DFT results

- WN2 (P-6m2): an optimally tuned hybrid (PBE-based) tuned SR EXX fraction 6.1 %, spread of the WF selected for tuning 3.96 Å²
- Co5Si9P (I-4, #82): r2SCAN net magnetic moment μ 0.00 Bohr magnetons per atom
- CsPdH3 (Immm): r2SCAN+rVV10 volumetric mass density 4.15 g/cc, energy above the convex hull of competing phases 68 meV atom⁻¹, cohesive energy (E_coh) 2.66 eV/atom
- Sc2CuSb (I4/mmm, #139): r2SCAN volumetric mass density 5.88 g/cc, energy above the convex hull of competing phases 209 meV atom⁻¹, cohesive energy (E_coh) 4.14 eV/atom, electronic density of states at the Fermi level N(EF) 0.73 per eV per atom
- Mg3Ti2AlB12 (P6mm, #183), spin-orbit: if heavy: anisotropic Eliashberg theory in r2SCAN anisotropic Migdal–Eliashberg critical temperature Tc (r²SCAN, SOC-corrected where applicable) 41.2 K
- LaGa2 (P6/mmm, #191): r2SCAN cell volume per atom 23.9 Å³/atom [lab value: volume = 23.79 Å³/atom (diffraction)]
- Mg3Ni2Mn3O8 (R-3m, #166), temperature: 300: Boltzmann equation in PET-OMat, on a structure that the potential relaxed and DFT didn't (remark: without scattering by spins) average κL at 300 K (MLIP, BTE) 9.94 W/(m·K), κL along the highest-κL direction (BTE, MLIP, 300 K) 10.03 W/(m·K), lattice thermal conductivity along the least conductive direction at 300 K (BTE, machine-learned potential) 9.74 W/(m·K), κL anisotropy (max/min) at 300 K from the phonon BTE with an ML potential 1.03, isotopically pure mean κL at 300 K (MLIP, BTE) 10.03 W/(m·K), lattice thermal conductivity κa at 300 K (Boltzmann transport, ML potential) 10.03 W/(m·K)
- Sm3Au3Bi4 (I-43d, #220): r2SCAN, quasi-harmonic to first order direction-averaged linear expansion coefficient αL(300 K) computed with the r2SCAN functional 14.4 ×10⁻⁶ K⁻¹, linear thermal expansivity α averaged from 300 K to 1000 K using the r2SCAN meta-GGA 14.6 ×10⁻⁶ K⁻¹, Grüneisen γ (300 K, r²SCAN) 2.12, r2SCAN thermal pressure coefficient at 300 K 3.25 MPa/K
- Hf15SiO32 (I-4), no spin: r2SCAN E_form -3.70 eV/atom
- Nb3Mo2Ru2Ga2 (I4/mmm, #139): PBEsol incompressibility 222 GPa
- ordered Hf0.5Ti0.5B2 (P6/mmm, #191), (10-12) slab: r2SCAN work function 4.36 eV
- Zn(OH)2·H2O (P31c, #159): r2SCAN εs 4.7